Simulation summary

According to HSE12s+SOC, Hf3C2N [P-3m1] has a calculated bandgap of 0.00 eV.
According to LDA, Sn3Si7 [Imm2] has a calculated bandgap of 0.00 eV.
According to B3PW91, Ge5SSe2Te2 [R3m] has a calculated bandgap of 0.90 eV.
According to rev-vdW-DF2, Nb3Mo5 [Cmmm] has a calculated bandgap of 0.00 eV.
According to HISS, ScAg2In4 [P4/mmm] has a calculated bandgap of 0.00 eV.
According to HSE06, CsSnCl3 [Pnma] has a calculated bandgap of 3.89 eV. Experimentally, CsSnCl3 (cubic perovskite, Pm-3m) has a band gap of 2.83 eV (powder, 300 K, UV-visible diffuse reflectance).
According to PBEsol, Fe2GaAl [I4/mmm] has a calculated bandgap of 0.00 eV.
According to revM06, Ga4PAs3 [P-4m2] has a calculated bandgap of 3.04 eV. When Ga4PAs3 (alloy, F-43m) is measured, the band gap is 1.72 eV (film, photoluminescence).